Q: What does HSE06 give for Ca3C (Cmme, no. 67)?
A: The volume is 29 Å³ per atom.

Q: What does HSE12s+SOC give for YIr2Zn3 (P6/mmm)?
A: The volume is 17 Å³ per atom.

Task: estimate the PET-MAD-S 1.6+D3(BJ) (machine-learned potential) result for Sb2Si3S9 (P6_3/m, no. 176) (-1% (0001) biaxial strain).
Answer: volume 25 Å³ per atom

Q: What does r2SCAN give for hexagonal gadolinium oxide?
A: The volume is 14 Å³ per atom.
As measured, Gd2O3 (Ia-3) has a volume of 15.70 Å³/atom (diffraction).

Task: estimate the PET-OMAD-S (machine-learned potential) result for Ta2Se3 (P2_1/m, no. 11).
Answer: volume 19 Å³ per atom

Task: estimate the revTPSS result for ZrTiVN3 (P3m1, no. 156) (+0.8% (0001) biaxial strain).
Answer: volume 10 Å³ per atom

Q: What does PBEsol give for Ti8MoWNi6 (I4/mmm, no. 139)?
A: The volume is 14 Å³ per atom.

Task: estimate the MACE-MPA-0 (machine-learned potential) result for CdInBr3 (Pnma, no. 62).
Answer: volume 33 Å³ per atom

Task: estimate the PBEsol result for YScGe (I4/mmm, no. 139).
Answer: volume 22 Å³ per atom

Task: estimate the PET-MAD-S 1.6+D3(BJ) (machine-learned potential) result for UBi2O6 (P-3m1) (+1% biaxial strain in the (0001) plane).
Answer: volume 14 Å³ per atom

Task: estimate the r2SCAN result for LaRuN2 (P3_121, no. 152).
Answer: volume 15 Å³ per atom

Q: What does HSE06 give for TiV2C2 (Immm)?
A: The volume is 11 Å³ per atom.